[DFT-PBEsol] Ba2Ga4SeS3Te4 (Pm): bulk elastic modulus = 28 GPa
[rev-vdW-DF2] 1T-HfTe2 (P-3m1), at 1 GPa: lowest optical phonon frequency at Γ (imaginary shown as negative) = 93.19 1/cm
[DFT-r2SCAN] LaCuOS (P4/nmm): volume = 17 Å³ per atom [experiment: volume 17.00 Å³/atom (diffraction)]
[MS-B86bl] Ta3Cd (Cmmm): volume = 18 Å³ per atom
[rVV10] ScBrI2 (C2/m): electron effective mass m* = 0.97 m0
[optB88-vdW] SrAg5 (P6/mmm), +3% biaxial strain in the (11-20) plane: DOS within ~0.2 eV of E_F = 0.389 states/eV per atom, mean in-plane stress (negative in compression) = 2.840 GPa
[HSE06+D3(BJ)] α-Bi2SeO5 (Aem2): computed energy band gap = 4.1 eV
[PET-MAD-S 1.6+D3(BJ) (machine-learned potential)] SrHfO3 (Cmcm), +2% biaxial strain in the (001) plane: volume = 14 Å³ per atom
[DFT-HSE06] MgLaCuGa2 (I-4m2): DOS within ~0.2 eV of E_F = 0.385 states/eV per atom
[PET-OMAD-S (machine-learned potential)] CuIn3Sb2Te2 (P-4m2), -3% uniaxial strain along [100], other dimensions held (remark: without LO-TO splitting): top zone-centre optical mode = 190 1/cm
[DFT-PBEsol] RbSc2F7 (Cmmm) (remark: without LO-TO splitting): top zone-centre optical mode = 519 1/cm
[DFT-PBEsol] Au2InAlTe4 (I-4): lowest optical phonon frequency at Γ (imaginary shown as negative) = 22.37 1/cm, Tr(κ_L)/3 at 300 K = 0.628 W/mK, in-plane (⊥ c) lattice thermal conductivity at 300 K = 0.646 W/mK, κ_L,c(300 K) = 0.593 W/mK, mean phonon thermal conductivity κ_ph at 300 K, excluding phonon-isotope scattering = 0.628 W/mK
[DFT-PBEsol] Y4In3GaSe2 (Pm), +1.6% uniaxial strain along [010] (remark: without LO-TO splitting): top zone-centre optical mode = 229 1/cm
[DFT-HSE06] W6PtAl (Pm-3): computed energy band gap = 0.0 eV
[DFT-PBEsol] NbPt2Zn3 (P4/mmm), on the lattice of NbNi2Zn3: computed energy band gap = 0.0 eV
[PET-OMat-S+D3(BJ) (machine-learned potential)] BeZn3S4 (P-43m): volume = 18 Å³ per atom
[DFT-PBEsol] Rb2HfCl4Br2 (I4/m): computed direct band gap = 3.672 eV
[WC] Ti2TaNbN4 (P3m1) (remark: doubtful: it includes the strain energy of another functional's geometry): formation energy per atom = -1.2 eV atom⁻¹
[DFT-r2SCAN] GdGa3O6 (R3): modulus of rigidity (Hill average) = 73.97 GPa, Hill Young's modulus E_H = 195.8 GPa, highest Γ-point phonon frequency of the simulation cell = 694.9 1/cm, highest spin moment of any atom = 6.898 Bohr magnetons, mixing energy relative to Ga2O3 and Gd2O3 in the R-3c structure = 50.56 meV atom⁻¹, Poisson's ratio (Hill) = 0.324
[DFT-PBEsol] Au5Al (Cmmm): computed energy band gap = 0.0 eV
[EAM (force field)] FeAu7 (Fm-3m) (remark: not the ground state): bulk elastic modulus = 178 GPa
[GW (G0W0 from HSE06)] Li2ZnPbO4 (I-42m): computed energy band gap = 3.1 eV
[BEEF-vdW] ZrRu3Si2 (P6/mmm): DOS within ~0.2 eV of E_F = 0.727 states/eV per atom
[DFT-r2SCAN] zircon-type LuPO4 (I41/amd), +3% uniaxial strain along [001], other dimensions held: ΔE vs. the undeformed cell = 11.81 meV atom⁻¹, axial stress under uniaxial loading (tensile positive) = 10.55 GPa
[SevenNet-0 (machine-learned potential)] RbCs2NbO4 (I-42m) (remark: without LO-TO splitting): top zone-centre optical mode = 773 1/cm
[PET-OMAD-S (machine-learned potential)] KHS (P21/m), -1.2% biaxial strain in the (001) plane: volume = 22 Å³ per atom
[SCAN+rVV10] KCdCl2Br (P4/mmm) (remark: doubtful): m_h* (harmonic average over directions) = 0.538 m0
[vdW-DF-cx] SrCdIn (Imm2): DOS within ~0.4 eV of E_F = 0.433 states/eV per atom
[DFT-r2SCAN] La2Zn2AsSbO2 (P4mm): volume = 20 Å³ per atom
[DFT-HSE06] Ti3Mo3AgAl (R3): DOS within ~0.2 eV of E_F = 0.829 states/eV per atom
[DFT-r2SCAN] Ca2NBr (R3m): electron effective mass m* = 0.89 m0
[DFT-HSE06] LuBr2Cl (P1), on the lattice of InBr2Cl: computed energy band gap = 5.2 eV